First-principles data

With PBEsol, we obtain for MgCN$_2$ (space group R$\bar{3}$m) (-1.6% uniaxial strain parallel to [11$\bar{2}$0]) a mean atomic volume of 10.7 Å3/atom.
Calculations on Ti$_6$C$_3$N$_2$ (space group C2/m) with HSE06 yield a mean atomic volume of 10.6 Å3/atom.
Calculations on Na2Li4PSb (space group Pmm2) with PET-MAD-S 1.6 (machine-learned potential) yield a mean atomic volume of 20.4 Å3/atom.
With r2SCAN, we obtain for Mo$_3$Ni (space group Cmmm) a mean atomic volume of 14.3 Å3/atom.
Calculations on HfTiVN$_3$ (space group P3m1) ((0001) biaxial strain, ε = -0.8%) with r2SCAN yield a mean atomic volume of 9.9 Å3/atom.
Calculations on Ti3Pt (space group Pm-3n) with HSE03 yield a mean atomic volume of 15.8 Å3/atom. Experimentally, it has a volume of 15.91 Å³/atom (diffraction).
Calculations on Rb$_2$SeI$_6$ (space group Fm$\bar{3}$m) with PBEsol yield a mean atomic volume of 39.6 Å3/atom.
With HSEsol, we obtain for LuO2 (space group P-1) a mean atomic volume of 12.4 Å3/atom.
With HSE06, we obtain for Lu2Co2Al (space group Immm) a mean atomic volume of 17.3 Å3/atom.
With PBEsol, we obtain for Cs$_2$VI$_3$F (space group Immm) a mean atomic volume of 34.9 Å3/atom.
Calculations on Lu$_{10}$CuAu (space group I4/mmm) with PET-OMat-S (machine-learned potential) yield a mean atomic volume of 26.7 Å3/atom.
With r2SCAN, we obtain for BaZrS3 (space group Pm-3m) a mean atomic volume of 25.5 Å3/atom.
With optB88-vdW, we obtain for W$_2$AlSb$_3$ (space group P$\bar{4}$m2) a mean atomic volume of 20.1 Å3/atom.
Calculations on BaVNiSb$_2$ (space group I$\bar{4}$m2) with r2SCAN yield a mean atomic volume of 25.5 Å3/atom.
With PET-OMAD-S (machine-learned potential), we obtain for SrFe2P2 (space group I4/mmm) a mean atomic volume of 15.8 Å3/atom.
With HSE06, we obtain for Sr$_2$CaZr$_3$N$_6$ (space group C2/m) a mean atomic volume of 14.0 Å3/atom.
With HSE06, we obtain for ordered Mg$_{0.25}$Cd$_{0.75}$S$_{0.75}$Se$_{0.25}$ (space group P3m1) (under 4 GPa pressure) a mean atomic volume of 24.1 Å3/atom.
Calculations on TiAu$_2$ (space group P2/m) with PBEsol yield a mean atomic volume of 16.7 Å3/atom. When TiAu2 (I4/mmm) is measured, the volume is 16.74 Å³/atom (diffraction).
With r2SCAN, we obtain for BaMnNiAs$_2$ (space group F222) (remark: doubtful) a mean atomic volume of 21.4 Å3/atom.
With r2SCAN, we obtain for ordered Sc$_{0.75}$In$_{0.25}$N (space group I4/mmm) (under 3 GPa pressure) a mean atomic volume of 11.6 Å3/atom.
Calculations on HfMoS$_3$Te (space group P3m1) (under 2 GPa pressure) with rVV10 yield a mean atomic volume of 21.0 Å3/atom.
Calculations on BaI$_2$ (space group P$\bar{6}$2m) with PET-MAD-S 1.6 (machine-learned potential) yield a mean atomic volume of 42.3 Å3/atom. Experiment gives BaI2 (Pnma) a volume of 42.18 Å³/atom (diffraction).
With PBEsol, we obtain for Mg4TaNbN6 (space group C2) a mean atomic volume of 12.2 Å3/atom.
With PET-MAD-S 1.6 (machine-learned potential), we obtain for LiMg$_3$Sc$_4$Pt$_4$ (space group P$\bar{1}$) a mean atomic volume of 18.2 Å3/atom.